Computed values

When Ga3AlB2N6 (space group Cm) is calculated with r²SCAN, the volume is 9.3 Å³/atom.
We ran LAK on MgZn5Se3Te3 (space group P3m1) (remark: doubtful: the differences between the cells may be largely numerical noise or rounding) and found that its hole mass (harmonic mean over directions) is 0.322 m_e.
We ran optB88-vdW on TiTaRu2 (space group P4/mmm) (-2% biaxial strain in the (110) plane) and found that its density of states within about 0.2 eV of the Fermi level is 0.759 states/eV per atom and its mean Fermi velocity is 3.290 10⁵ m/s.
We ran GGA-PBEsol on Mg3Zn2S5 (space group I4/mmm) and found that its lowest optical phonon at the zone centre (negative if imaginary) is 30.80 cm⁻¹.
When In4Te2SeS (space group Cm) is calculated with GGA-PBE, the formation energy is -0.35 eV/atom.
We ran r²SCAN on rock-salt RbH (space group Fm-3m) (+1.5% biaxial strain in the (001) plane, other dimensions held) and found that its hole mass (harmonic mean over directions) is 0.965 m_e.
When α-Sr3P2O8 (space group R-3m) (+2% uniaxial strain along [11-20], other dimensions held) is calculated with r²SCAN, the calculated smallest direct gap is 6.496 eV.
When CrSi2 (chromium disilicide) (space group P6422) (biaxial ε_∥ = -0.75%, (0001) plane) is calculated with GGA-PBE, the strain normal to the (0001) plane is 0.399 %.
In the lab, LaGaO3 (Pnma) shows a volume of 11.78 Å³/atom (diffraction). When LaGaO3 (lanthanum gallate) (space group Imma) is calculated with GGA-PBEsol, the volume is 11.7 Å³/atom.
When Sn2S3Te (space group Ima2) (+3% shear strain between [100] and [001]) is calculated with MACE-MPA-0 (machine-learned potential), the energy relative to the unstrained cell is 1.138 meV/atom and the shear stress is 0.444 GPa.
When wurtzite SiGe is calculated with PET-OMat-S (machine-learned potential), the shear modulus (Hill average) is 51.93 GPa, the Young's modulus (Hill average) is 125.4 GPa, the energy relative to the Pm structure is 5.68 meV/atom, the Poisson's ratio (Hill average) is 0.208, the Vickers hardness (empirical estimate) is 7.842 GPa and the longitudinal speed of sound in a polycrystal is 6.078 km/s.
When WCrO4 (space group P-421m) (-1.5% biaxial strain in the (110) plane) is calculated with GGA-PBEsol, the volume is 9.9 Å³/atom.
In experiments on unstrained RbCl (Fm-3m), the volume is 35.63 Å³/atom (diffraction). We ran PET-OMat-S (machine-learned potential) on RbCl (space group Pm-3m) (+1% biaxial strain in the (110) plane) and found that its volume is 32.5 Å³/atom.
When cubic perovskite BaMoO3 (at a pressure of 4 GPa) is calculated with PET-MAD-S 1.6 (machine-learned potential), the lowest optical phonon at the zone centre (negative if imaginary) is 152.4 cm⁻¹.
When HfW2Ta3N6 (space group Pmm2) is calculated with rev-vdW-DF2 (remark: doubtful: it includes the strain energy of another functional's geometry), the formation energy is -0.88 eV/atom.
When CdMnSeTe (space group R3m) (spins alternating (10-10) planes) is calculated with GGA-PBE (remark: doubtful: it includes the strain energy of another functional's geometry), the energy relative to the ferromagnetic start is -38.10 meV per Mn atom.
We ran MACE-MPA-0 (machine-learned potential) on Mn2Co3Ni3 (space group P-4m2) and found that its shear modulus (Hill average) is 99.62 GPa, its Young's modulus (Hill average) is 251.8 GPa, its elastic constant C11 is 258.4 GPa, its elastic constant C12 is 129.9 GPa, its elastic constant C13 is 138.0 GPa and its elastic constant C33 is 271.3 GPa.
As measured, Ge2N2O (Cmc21) at ambient pressure has a volume of 13.68 Å³/atom (diffraction). When Ge2N2O (space group I4/mmm) (at a pressure of 4.5 GPa) is calculated with GGA-PBEsol, the volume is 12.9 Å³/atom.
When Mn2NiO3 (space group P-3m1) (-0.8% uniaxial strain along [0001]) is calculated with GGA-PBEsol (remark: doubtful), the lattice constant a is 3.076 Å, the lattice constant c is 7.060 Å, the density is 6.215 g/cm³, the mean distance to the nearest neighbour is 2.103 Å, the shortest distance from O to its first shell of neighbours is 2.075 Å and the longest distance from O to its first shell of neighbours is 2.187 Å.
We ran GGA-PBE on InGaAl4N6 (space group P3m1) ((0001) biaxial strain, ε_∥ = +1.5%, ε_⊥ = 0) and found that its mean electron effective mass is 0.27 m_e.
We ran MACE-MPA-0 (machine-learned potential) on Ru2CoPdSi8 (space group P4mm) and found that its bulk modulus is 165 GPa.
When SnSiO4 (space group Cc) (+3.6% [010]/[001] shear strain) is calculated with GGA-PBE, the mean distance to the nearest neighbour is 1.685 Å, the shortest distance from Si to its first shell of neighbours is 1.618 Å and the longest distance from Si to its first shell of neighbours is 1.650 Å.
We ran rSCAN on SiSSe (space group P3m1) (lattice fixed to that of GeSSe) and found that its calculated smallest direct gap is 1.687 eV.
When CaHfAg2Sn4 (space group P4/mmm) (ε_[110] = -1.5%, uniaxial) is calculated with r²SCAN, the density of states within about 0.2 eV of the Fermi level is 0.380 states/eV per atom.